At the DFT-PBEsol level, WTaRuNi [Pmmm, orthorhombic] shows a N(E) within ~0.2 eV of E_F of 0.703 states/eV per atom, an average electron speed at the Fermi level of 4.985 10⁵ m/s, a polycrystalline shear modulus in the Voigt-Reuss-Hill approximation of 105.0 GPa, a Young's modulus (Voigt–Reuss–Hill average) of 279.7 GPa, a directionally averaged bare plasma frequency of 6.493 eV and a mean ρ_0 × λ over crystal directions of 7.081 10⁻¹⁶ Ω m².
According to DFT (r2SCAN), AlBP2 [P3m1, trigonal] (+0.5% strain applied along the [1-100] axis) has a strain-induced change in total energy of 0.226 meV atom⁻¹ and a uniaxial stress (+ tensile, − compressive) of 0.950 GPa.
According to DFT (r2SCAN), ordered AuAlS1.5Se0.5 [C2, monoclinic] (in the Ag2Al2S3Se lattice) has a mean NN distance of 2.312 Å and an Au-site bond length averaged over the 4 nearest neighbours of 2.682 Å.
At the N12 level, CaBiO3 [R3, rhombohedral] shows a static dielectric constant ε_0 of 18.4.
At the TM level, NaLiCdO2 [P3m1, trigonal] ((11-20) in-plane biaxial strain of -1.5%) shows a mean atomic volume of 12.1 Å3/atom.
At the SevenNet-l3i5 (machine-learned potential) level, Sc2BAlN4 [P3m1, trigonal] (remark: without LO-TO splitting) shows a maximum zone-center phonon frequency (no LO-TO splitting) of 1122 1/cm.
According to DFT (r2SCAN), Ta4AlW5 [P4/mmm, tetragonal] has a cell length a of 3.278 Å, a c of 15.39 Å, a theoretical density of 16.77 g/cm³, a mean NN distance of 2.769 Å, a smallest first-neighbour distance of tungsten of 2.685 Å and a distance from W to its farthest first-shell neighbor of 3.278 Å.
At the PET-OMAD-S (machine-learned potential) level, SrLaCu2P2 [P-3m1, trigonal] shows a lowest q = 0 optical phonon frequency ν_opt (minus sign if imaginary) of 103.0 1/cm.
According to DFT (r2SCAN), AgCdAsO4 [I-4, tetragonal] has a hole effective mass m_h* harmonically averaged over directions of 2.382 m_e.
At the DFT (r2SCAN) level, ordered Ga0.5Al0.5P [P-4m2, tetragonal] ((110) in-plane biaxial strain of -0.8%) shows a strain-induced change in total energy of 1.324 meV atom⁻¹ and an average in-plane normal stress (+ tensile, − compressive) of -1.221 GPa.
According to OFR2, ZrCu2Ga [Fm-3m, cubic] has a mean atomic volume of 14.5 Å3/atom.
At the OFR2 level, OsAgO4 [I-4, tetragonal] (remark: doubtful: it includes the strain energy of another functional's geometry) shows a formation enthalpy of -0.58 eV per atom.
According to DFT (LDA), CsVOBrCl3 [P1, triclinic] ((100) in-plane biaxial strain of -1%) has a mean atomic volume of 24.7 Å3/atom.
At the DD-RSH-CAM level, orthorhombic LaScO3 [Pnma] (+2.4% uniaxial strain along [010]) shows a calculated band-gap energy of 7.32 eV. Experimentally, unstrained LaScO3 (Pnma) has a band gap of 6.0 eV (onset of optical conductivity).
According to HSE06+BSE, Ba2CN2Br2 [C2/m, monoclinic] ((001) in-plane biaxial strain of -1%) has a binding energy of the lowest Q = 0 exciton of 1.145 eV and a BSE refractive index at 589 nm of 1.997.
At the HISS level, NaMoAl2F6 [Fm-3m, cubic] shows a calculated band-gap energy of 3.25 eV.
At the r2SCAN+rVV10 level, NaAg2AlF6 [R-3, rhombohedral] (remark: doubtful) shows a hole effective mass m_h* harmonically averaged over directions of 5.265 m_e.
According to WC, Pb4S3Se [Pmmm] has a calculated band-gap energy of 0.26 eV.
According to DFT-PBEsol, CsKNa2Te2 [P-3m1] (remark: without LO-TO splitting) has a maximum zone-center phonon frequency (no LO-TO splitting) of 172 1/cm.
According to WC+SOC, LaAgAu2 [I4/mmm, tetragonal] (in the LaRhAu2 lattice) has a calculated band-gap energy of 0.00 eV.
According to DFT (r2SCAN), cubic perovskite cesium magnesium trichloride [Pm-3m, cubic] (remark: without LO-TO splitting) has a maximum zone-center phonon frequency (no LO-TO splitting) of 233 1/cm.
According to DFT-PBEsol, Ti2ZnGa5 [Cmmm, orthorhombic] has a calculated band-gap energy of 0.00 eV.
According to DFT-PBEsol, In4AlPSb4 [R3m] (remark: without LO-TO splitting) has a maximum zone-center phonon frequency (no LO-TO splitting) of 311 1/cm.
According to DFT (LDA), ordered Mg0.5Hg0.5S [P-4m2, tetragonal] (remark: without LO-TO splitting) has a maximum zone-center phonon frequency (no LO-TO splitting) of 359 1/cm.
At the DFT-PBEsol level, YAuAg [Cmcm] shows a mean atomic volume of 20.8 Å3/atom.
At the mTASK level, AlB2P3 [P3m1, trigonal] (at p = 5 GPa) shows a calculated band-gap energy of 0.00 eV.
At the rVV10 level, ordered GaTe0.75Se0.25 [P3m1, trigonal] (sheared by +0.75% between the [0001] and [11-20] axes) shows a lowest q = 0 optical phonon frequency ν_opt (minus sign if imaginary) of 16.74 1/cm.
According to DFT (r2SCAN), CdHg5S2Se4 [P1, triclinic] ((001) in-plane biaxial strain of -1%) has a cell length a of 7.375 Å, a lattice parameter b of 7.379 Å, a c of 7.502 Å, a theoretical density of 7.404 g/cm³, a mean NN distance of 2.591 Å and a smallest first-neighbour distance of selenium of 2.652 Å.
According to r2SCAN+rVV10, ScRhCu2 [P4/mmm, tetragonal] has a mean atomic volume of 13.8 Å3/atom.
At the DFT-PBEsol level, digallium pentatelluride [I4/m, tetragonal] (+1.2% strain applied along the [001] axis) shows a mean atomic volume of 30.4 Å3/atom.
At the DFT-PBEsol level, sodium bismuth sulfide [R-3m, rhombohedral] shows a largest normal-mode wavenumber at the simulation cell's Brillouin-zone center of 252.4 1/cm.
According to DFT-PBEsol, Be2Zn3CdSe2Te4 [C2] (+2% uniaxial strain along [100]) has a lowest q = 0 optical phonon frequency ν_opt (minus sign if imaginary) of 44.19 1/cm.